Simulation summary

Within DFT-r2SCAN, LaSF (Pnma, orthorhombic) is found to have a volume per atom of 22.7 Å³ per atom. In experiments on LaSF (P4/nmm), the volume is 19.09 Å³/atom (diffraction).

Within DFT-r2SCAN, SnTa3P6O24 (R3, rhombohedral) is found to have a volume per atom of 14.2 Å³ per atom.

Cd4Mg2Sr (I4/mmm, tetragonal) was studied in DFT-r2SCAN, where its volume per atom equals 23.9 Å³ per atom.

Within DFT-r2SCAN, Ba2Au6GaSi2 (R-3m) is found to have a volume per atom of 25.1 Å³ per atom.

Within DFT-r2SCAN, AgLaCa2 (Cmcm, orthorhombic) is found to have a volume per atom of 34.3 Å³ per atom.

ordered Hf3In0.8Al0.2 (P4/mmm, tetragonal) was studied in DFT-r2SCAN, where its volume per atom equals 21.2 Å³ per atom.

Co2MgLa8 (C2/m, monoclinic) was studied in DFT-r2SCAN, where its volume per atom equals 31.8 Å³ per atom.

Within DFT-r2SCAN, Ni9VSb2 (P4/mmm, tetragonal) is found to have a volume per atom of 12.0 Å³ per atom.

Within DFT-r2SCAN, AlZr3Ge5 (Amm2, orthorhombic) is found to have a volume per atom of 18.2 Å³ per atom.

C18H14Te (C2/c) was studied in r2SCAN+rVV10, where its volume per atom equals 10.3 Å³ per atom.

AuMgCa (I4/mmm, tetragonal) was studied in DFT-r2SCAN, where its volume per atom equals 23.9 Å³ per atom.

Within DFT-r2SCAN, Cu5Pd2Fe (Pbam, orthorhombic) is found to have a volume per atom of 12.5 Å³ per atom.

Within DFT-r2SCAN, NaTeO2Br (P21/m, monoclinic) is found to have a volume per atom of 20.1 Å³ per atom.

AgKRb2Cl4 (Cmcm, orthorhombic) was studied in r2SCAN+rVV10, where its volume per atom equals 31.5 Å³ per atom.

Within DFT-r2SCAN, Fe4YB2 (Cmmm, orthorhombic) is found to have a volume per atom of 11.8 Å³ per atom.

Within r2SCAN+rVV10, Rb2Tl2Br5 (Ima2) is found to have a volume per atom of 40.7 Å³ per atom.

In5Rh6Hf (Cmmm, orthorhombic) was studied in DFT-r2SCAN, where its volume per atom equals 16.5 Å³ per atom.

Within r2SCAN+U+rVV10, FeAgRb2Cl6 (Fm-3m, cubic) is found to have a volume per atom of 25.6 Å³ per atom.

Within DFT-r2SCAN, SnNi4Ca2Sb3 (P-4m2, tetragonal) is found to have a volume per atom of 19.6 Å³ per atom.

Within DFT-r2SCAN, SnZn3Pt4Sr2 (P-4m2, tetragonal) is found to have a volume per atom of 20.3 Å³ per atom.

Pt3Ni2Co2 (C2/m, monoclinic) was studied in DFT-r2SCAN, where its volume per atom equals 12.8 Å³ per atom.

Cr2KTe4 (P2/m, monoclinic) was studied in r2SCAN+rVV10, where its volume per atom equals 31.3 Å³ per atom.

C5H8CuO5 (P21/c) was studied in r2SCAN+rVV10, where its volume per atom equals 8.6 Å³ per atom. As measured, C5H8CuO5 (P21/c) has a volume of 8.87 Å³/atom (294 K, diffraction).

Within DFT-r2SCAN, Ga2AuZr (P4/mmm, tetragonal) is found to have a volume per atom of 17.5 Å³ per atom.

Pt6PdSb (P4/mmm, tetragonal) was studied in DFT-r2SCAN, where its volume per atom equals 15.8 Å³ per atom.

CsTlFe2Br8 (P-1) was studied in r2SCAN+U+rVV10, where its volume per atom equals 36.8 Å³ per atom.

Within DFT-r2SCAN, Sn2Ir2Y (P4/nmm, tetragonal) is found to have a volume per atom of 21.0 Å³ per atom.

Pd2CaSbH (Cmcm, orthorhombic) was studied in DFT-r2SCAN, where its volume per atom equals 17.5 Å³ per atom.

Within DFT-r2SCAN, BaSr2CaNi (P4/mmm) is found to have a volume per atom of 43.7 Å³ per atom.

Ga4RuNi2Sr (R-3m, rhombohedral) was studied in DFT-r2SCAN, where its volume per atom equals 17.0 Å³ per atom.

LaAu2InSi (P4/nmm) was studied in DFT-r2SCAN, where its volume per atom equals 21.6 Å³ per atom.

Ac2PbSi2S8 (Cc, monoclinic) was studied in r2SCAN+rVV10, where its volume per atom equals 25.9 Å³ per atom.